Computed values

SrSnP (P4/nmm); linear response in r2SCAN; electron-phonon coupling constant λ 0.59 [measured: electron–phonon coupling constant = 0.55 (tetragonal CaGaN type, single crystal, by McMillan's formula, heat capacity with inverted McMillan formula)]
BaCdInH (P4/nmm); rev-vdW-DF2; energy relative to competing phases 59 meV atom⁻¹; N(E_F) 0.44 per eV per atom
BaSn₃S₄ (R3m); DD-r2SCANH with spin-orbit coupling; calculated band-gap energy 0.86 eV
Ge2Se3 (Cmc21); r2SCAN+rVV10; lowest Γ-point optical vibrational wavenumber -62 cm-1; highest zone-centre vibrational frequency including the LO shift 316 cm-1